DFT results

We ran HSE on LaY4 (I4/m) and found that its transverse wave speed c_T in a polycrystalline solid is 1.912 km/s and its Θ_D (elastic) is 194.9 K. When T′-lanthanum copper oxide is calculated with GGA-PBEsol, the volume is 14.0 Å^3/atom. Experimentally, La2CuO4 (Cmce) has a volume of 13.58 Å³/atom (diffraction). When tetragonal lanthanum ruthenium vanadium silicide LaRuVSi2 (I-4m2) is calculated with PET-OMat-S (machine-learned potential), the C44 is 0.62 GPa, the ν_VRH is 0.441, the v_L (polycrystal) is 4.604 km/s, the transverse wave speed c_T in a polycrystalline solid is 1.501 km/s and the Θ_D (elastic) is 193.9 K. We ran r²SCAN on tetragonal MnFeNi4Ga2 intermetallic (P4/mmm) (+2% uniaxial strain along [001]) and found that its volume is 11.8 Å^3/atom.